[DFT-PBE] In2GaAs3 (space group Imm2), +2% biaxial strain in the (001) plane, other dimensions held: E_strain = 7.132 meV atom⁻¹, average in-plane stress (σ_xx + σ_yy)/2 (tensile > 0) = 2.152 GPa
[DFT-PBE] AuAlSe2, sheet (remark: without LO-TO splitting): maximum zone-center phonon frequency (no LO-TO splitting) = 394 1/cm
[PBEsol+D3] In2SeS (space group R3m): hole eff. mass (directional harmonic avg.) = 0.214 mₑ
[DFT-PBE] B2Al2Sb3As (space group R3m) (remark: without LO-TO splitting): maximum zone-center phonon frequency (no LO-TO splitting) = 567 1/cm
[DFT-PBEsol] rock salt CaSe: hole eff. mass (directional harmonic avg.) = 0.377 mₑ
[PET-MAD-S 1.6 (machine-learned potential)] MgZn5STe5 (space group P3m1) (remark: without LO-TO splitting): maximum zone-center phonon frequency (no LO-TO splitting) = 316 1/cm
[AM05] CuBiS2 (space group I-42d): cell volume per atom = 24 Å^3/atom [measured: CuBiS2 (Pnma): volume = 21.81 Å³/atom (diffraction)]
[DFT-PBE] TlPbI3 (space group Pm-3m) (remark: without LO-TO splitting): maximum zone-center phonon frequency (no LO-TO splitting) = 70 1/cm
[PBE+U] TmGd2Ag3Ga8 (space group Immm): a = 4.355 angstrom, unit cell dimension b = 9.575 angstrom, lattice parameter c = 13.04 angstrom
[revPBE] chalcopyrite MgSiN2 (space group I-42d), +0.5% uniaxial strain along [001] (remark: doubtful: the differences between the cells may be largely numerical noise or rounding): hole eff. mass (directional harmonic avg.) = 1.450 mₑ
[MEAM (force field)] CoFe (space group R-3m), at 7.5 GPa: cell volume per atom = 11 Å^3/atom [measured: CoFe (Pm-3m) at ambient pressure: volume = 11.66 Å³/atom (diffraction)]
[PBE+D3(BJ)] GeSe2 (space group P-3m1): elastic modulus C13 = 23.71 GPa, elastic modulus C33 = 25.77 GPa, elastic modulus C44 = 10.47 GPa, Hill-averaged Poisson ratio = 0.289
[DFT-PBE] LiC (space group Immm), +1% biaxial strain in the (001) plane: hole eff. mass (directional harmonic avg.) = 1.898 mₑ, E_strain = 0.889 meV atom⁻¹, average in-plane stress (σ_xx + σ_yy)/2 (tensile > 0) = 1.190 GPa
[DFT-PBEsol] Au6CSi2 (space group P-62m): ΔH_f = 0.5 eV atom⁻¹
[rSCAN] BaCuF4 (space group Cmc2_1), +1.5% biaxial strain in the (001) plane: magnetic moment per atom = 0.2 μ_B/atom
[DFT-PBEsol] Mg5ZnO6 (space group C2/m), -2.4% biaxial strain in the (001) plane: cell volume per atom = 9 Å^3/atom